Computed values

According to DFT (r2SCAN), Sc2Se (space group P-3m1, trigonal) has a cell volume per atom of 22.7 Å³ per atom.

According to Boltzmann equation in the hybrid HSE06, CuLi2Sb (space group P63/mmc, hexagonal) (remark: without scattering by electrons; metallic, and in good metals electrons carry most of the heat; the lattice part leaves out scattering by electrons, so may be too high) has a lattice thermal conductivity anisotropy ratio κ_max/κ_min at 300 K (BTE, HSE06) of 1.79, a lattice contribution to the thermal conductivity at 300 K, minimized over direction (Boltzmann equation, HSE06 hybrid functional) of 2.67 W/m-K and a mean phonon thermal conductivity at 300 K from Boltzmann transport with the HSE06 hybrid functional of 4.08 W/m-K.

According to r²SCAN+U, WVO5 (space group P-1, triclinic) (remark: without LO-TO splitting) has a highest phonon wavenumber at q = 0 (without LO–TO splitting) of 962 cm⁻¹.

Experimentally, Al2SiO5 (P-1) has a volume of 9.14 Å³/atom (diffraction). According to DFT (r2SCAN), Al2SiO5 (space group Imm2, orthorhombic) has a cell volume per atom of 9.1 Å³ per atom.

At the AMSET (on r²SCAN's bands) level, chernovite (yttrium arsenate) (wavelength: 193, thickness: 1000, diameter: 30, bias: 2, gap: HSE06, bands: semilocal) shows an electron mobility (μ_e) in the PD of 52.0 cm²/Vs and a hole mobility in the photodiode of 3.2 cm²/Vs.

At the DFT (r2SCAN) level, FeCo3Ni4 (space group Amm2) shows a cell volume per atom of 10.7 Å³ per atom.

According to a learned potential, harmonic, on a structure that the potential relaxed and DFT didn't, Mo11Sc9Ge4Si12 (space group Pm, monoclinic) (element: Ge) has a lowest Γ-point optical phonon frequency from a machine-learned potential (negative if imaginary) of 83 cm⁻¹, an ω_max(Γ) (MLIP, no LO-TO splitting) of 432 cm⁻¹, a lowest vibrational wavenumber among modes that double the unit cell (machine-learned force field, negative when imaginary) of 50 cm⁻¹, a MLIP minimum phonon frequency ω_min (negative if imaginary, otherwise 0) of 0 cm⁻¹, a maximum phonon frequency (machine-learning potential) of 435 cm⁻¹ and an average phonon frequency from a machine-learning interatomic potential of 253 cm⁻¹.

At the r²SCAN+rVV10 level, BeZnS2 (space group I-42d, tetragonal) shows a net spin moment of 0.00 μ_B/atom.